Calculated properties

- cubic zirconium monogermanide (space group Fm3̄m): hybrid DFT (HSE06) density of states within about 0.2 eV of the Fermi energy 0.176 states/eV per atom, average vF 6.139 10⁵ m/s
- rhombohedral SrThF₆ (space group R3̄): SG4 electron band mass 0.67 m_e
- orthorhombic Ti₂NbSb (space group Ama2): SevenNet-0 (machine-learned potential) (remark: without LO-TO splitting) maximum zone-center phonon frequency (no LO-TO splitting) 201 cm⁻¹
- triclinic AgSbAsF₁₂ (space group P1): BEEF-vdW density of states within about 0.4 eV of the Fermi energy 0.249 states/eV per atom
- rhombohedral Mg₃ZnSe₄ (space group R3̄m): LMBJ calculated band gap Eg 1.96 eV
- infinite-layer SrCuO₂ (space group P4/mmm), under uniaxial strain of +2.25% in the [100] direction: HSEsol wavenumber of the lowest-lying optical phonon at the Brillouin zone centre (negative if imaginary) 154.6 cm⁻¹
- rhombohedral CsNaLiAs (space group R3m): DFT (PBEsol) compression modulus 14 GPa
- trigonal Si₅C (space group P3m1), (0001) biaxial strain, ε = -1.6%: DFT (r2SCAN) wavenumber of the lowest-lying optical phonon at the Brillouin zone centre (negative if imaginary) 108.5 cm⁻¹
- Cd4S3Se (space group Cm): PET-OMat-S (machine-learned potential) ΔEf -0.64 eV per atom
- monoclinic Ba₂SnPbO₆ (space group C2/m), under uniaxial strain of -1% in the [100] direction: hybrid DFT (HSE06) calculated band gap Eg 1.47 eV
- Ba2Mg3Ge (space group R-3m): PET-MAD-S 1.6 (machine-learned potential) wavenumber of the lowest-lying optical phonon at the Brillouin zone centre (negative if imaginary) 53.34 cm⁻¹
- B20 nickel monosilicide, +2.4% strain along [111], no Poisson relaxation: TASK density of states within about 0.2 eV of the Fermi energy 0.295 states/eV per atom
- hexagonal Nb₄InSiC₂ (space group P6̄m2), in the unit cell of Nb₄InGaC₂: WC density of states within about 0.2 eV of the Fermi energy 0.477 states/eV per atom
- tetragonal BaMg₂Ag₄ (space group I4/mmm): PET-OMAD-S (machine-learned potential) wavenumber of the lowest-lying optical phonon at the Brillouin zone centre (negative if imaginary) 62.94 cm⁻¹
- rhombohedral Cu₂SnCl₆ (space group R3): HSE06+D3(BJ) wavenumber of the lowest-lying optical phonon at the Brillouin zone centre (negative if imaginary) 62.03 cm⁻¹
- tetragonal Sc₃Ru₂Al (space group P4/mmm): SG4 stiffness matrix element C33 157.3 GPa, stiffness matrix element C44 62.26 GPa, Voigt-Reuss-Hill Poisson ratio ν_VRH 0.288, longitudinal sound speed in the polycrystalline material 5.820 km/s, polycrystalline shear wave velocity 3.175 km/s, Debye temperature (elastic) 409.6 K
- monoclinic Rb₄PdPtSe₄ (space group C2/m): rSCAN (remark: doubtful: it includes the strain energy of another functional's geometry) ΔEf -1.02 eV per atom
- rhombohedral Ga₂Al₃PSb₄ (space group R3m), sheared by +4.5% between the [0001] and [112̄0] axes: MACE-MPA-0 (machine-learned potential) (remark: without LO-TO splitting) maximum zone-center phonon frequency (no LO-TO splitting) 385 cm⁻¹
- MgHgZn2S4 (space group R3m): MACE-MPA-0 (machine-learned potential) VRH shear modulus G 22.90 GPa, Hill Young's modulus EH 60.81 GPa, stiffness matrix element C11 93.75 GPa, stiffness matrix element C12 41.65 GPa, stiffness matrix element C13 37.20 GPa, stiffness matrix element C33 109.9 GPa
- ZrNi2Cd3 (space group P6/mmm): PET-OMat-S (machine-learned potential) stiffness matrix element C44 47.31 GPa, Voigt-Reuss-Hill Poisson ratio ν_VRH 0.330, longitudinal sound speed in the polycrystalline material 4.398 km/s, polycrystalline shear wave velocity 2.218 km/s, Debye temperature (elastic) 281.5 K
- RbAg3Te2 (space group P-3m1), +0.8% biaxial strain in the (0001) plane: MACE-MPA-0 (machine-learned potential) (remark: doubtful: it relaxed to a cell whose proportions differ from the given one's by over 8%) atomic volume 38.5 Å³ per atom [experimental value: unstrained RbAg3Te2 (C2/m): volume = 28.47 Å³/atom (diffraction)]
- La2S3 (space group Fddd): HISS calculated band gap Eg 3.42 eV [experimental value: La2S3 (phase not stated): band gap = 2.8 eV]
- monoclinic AlIn₃Se₈ (space group Cm): rVV10 atomic volume 26.2 Å³ per atom
- tetragonal CaWS₄ (space group I4₁/a): PET-MAD-S 1.6 (machine-learned potential) stiffness matrix element C44 16.07 GPa, Voigt-Reuss-Hill Poisson ratio ν_VRH 0.328, longitudinal sound speed in the polycrystalline material 4.055 km/s, polycrystalline shear wave velocity 2.050 km/s, Debye temperature (elastic) 237.0 K
- cubic VInF₃ (space group Pm3̄m): DFT (r2SCAN) maximum local spin moment 2.414 μ_B
- Sc3Zn (space group I4/mmm): OFR2 ΔEf -0.04 eV per atom
- Sc3Co6ZnIn2 (space group C2/m): PET-OMat-S (machine-learned potential) atomic volume 14.4 Å³ per atom
- monoclinic SnPtS₃Te (space group Pm): HSE06+D3(BJ) atomic volume 21.5 Å³ per atom
- rhombohedral Zn₅S₂Te₃ (space group R3m): hybrid DFT (HSE06) calculated smallest direct gap 1.278 eV
- orthorhombic Hg₂Mg₂S₃Se (space group Pmm2): AM05 atomic volume 25.0 Å³ per atom
- trigonal KAgPtF₆ (space group P312): DFT (r2SCAN) (remark: doubtful) electron band mass 4.80 m_e
- tetragonal SrGaTlS₄ (space group P4/nbm): rMS-RPBEl ΔEf -0.81 eV per atom